Simulation summary

Task: estimate the r2SCAN result for pyrite-type SiO2 (Pa-3).
Answer: bulk modulus K 351 GPa
Measurements on SiO2 (amorphous, fused silica) find a bulk modulus of 36.6 GPa.

Task: estimate the r2SCAN result for trigonal Al1 Ga7 N4 P4 (No. 156).
Answer: volumetric mass density 4.620 g/cm3, mean nearest-neighbour distance 2.085 angstrom, a 3.524 angstrom, lattice constant c 23.23 angstrom and average distance from the Ga site to its first coordination shell 2.108 angstrom

Q: What does OFR2 give for CuH3NBr (P21) (remark: doubtful)?
A: The harmonic average of the effective mass of holes over crystal directions is 4.464 m₀.

Task: estimate the rVV10 result for trigonal Al4 Co3 Cu1 (No. 156).
Answer: polycrystalline shear wave velocity 2.696 km/s and Θ_D (elastic) 381.7 K

Task: estimate the PBEsol result for Mo4IrCoSi2 (P-4m2).
Answer: net magnetic moment μ 0.1 Bohr magnetons per atom

Task: estimate the PBEsol result for tetragonal Ag1 F1 Ra1 S1 (No. 129).
Answer: arithmetic mean of the Voigt and Reuss shear moduli 25.93 GPa, polycrystalline Young's modulus (Hill) 67.85 GPa, elastic stiffness coefficient c11 101.8 GPa, elastic stiffness coefficient c12 32.96 GPa and elastic stiffness coefficient c13 46.97 GPa

Q: What does SevenNet-l3i5+D3(BJ) (machine-learned potential) give for trigonal Hf1 O6 S2 (No. 164) (remark: without LO-TO splitting)?
A: The ω_max(Γ) is 1116 cm^-1.

Q: What does HISS+SOC give for C6H8N2S2 (P21/c) (at 4.5 GPa)?
A: The calculated bandgap energy is 2.1 eV.

Task: estimate the r2SCAN result for ZnSnAs2 (Pmm2).
Answer: average volume per atom 25 Å3/atom
Measurements on ZnSnAs2 (I-42d) find a volume of 25.04 Å³/atom (diffraction).

Q: What does DD-RSH-CAM give for orthorhombic GeSe (+1.5% uniaxial strain along [010], other dimensions held)?
A: The calculated bandgap energy is 1.5 eV.
In experiments on unstrained GeSe (Pnma), the band gap is 1.2 eV (optical).

Task: estimate the PET-OMAD-S (machine-learned potential) result for monoclinic Ge2 Pb2 Si1 (No. 8).
Answer: bulk modulus K 45 GPa

Q: What does r2SCAN give for rock-salt YTe (Fm-3m)?
A: The bulk modulus K is 67 GPa.
Experiment gives YTe (Fm-3m) a bulk modulus of 67 GPa (powder, high-pressure energy-dispersive XRD).

Task: estimate the r2SCAN result for orthorhombic O7 Sr2 Ta2 (No. 36) (+2% biaxial strain in the (001) plane).
Answer: average electron effective mass 0.80 m₀

Task: estimate the PBEsol result for MnCoSi (I4mm).
Answer: speed of sound (longitudinal, polycrystalline) 7.095 km/s, polycrystalline shear wave velocity 3.756 km/s and Θ_D (elastic) 568.2 K

Q: What does r2SCAN give for HfTiNi2Si2 (Amm2) (+1.5% biaxial strain in the (001) plane)?
A: The average volume per atom is 15 Å3/atom.

Q: What does MACE-MPA-0 (machine-learned potential) give for tetragonal Mn3 Ta5 (No. 123)?
A: The lowest zone-center optical phonon frequency (negative if imaginary) is 59.24 cm^-1.